* Mg3Pt4Ga in P4/mmm: rMS-RPBEl V/N 15.4 Å3/atom
* TiMoTaO6 in P-31c: PBEsol V/N 11.0 Å3/atom
* LuNbO4 in I41/amd: SCAN V/N 13.9 Å3/atom
* C in C2/m: PET-OMAD-S (machine-learned potential) V/N 6.0 Å3/atom; vs measured: C (Fd-3m): volume 5.67 Å³/atom (diffraction)
* Mn13CoIr2 in P4/mmm: PBEsol (remark: doubtful) V/N 11.2 Å3/atom
* Rb4CuAgP2 in C2/m, ordered C2/m structure with 33% unlike-atom pairs: PET-OMat-S (machine-learned potential) V/N 31.5 Å3/atom
* Mg2CdGe4O7 in R3m: r2SCAN V/N 15.6 Å3/atom
* Sc3Pt in Cmcm: r2SCAN V/N 21.9 Å3/atom
* MgPbZn2Te4 in Amm2: PBEsol V/N 33.5 Å3/atom
* BiNi8CuSn2 in P3m1: PBEsol V/N 12.9 Å3/atom
* MnFe3B4 in Cm: r2SCAN V/N 8.2 Å3/atom
* Hf6MoSi in Pm-3: MS-PBEl V/N 19.5 Å3/atom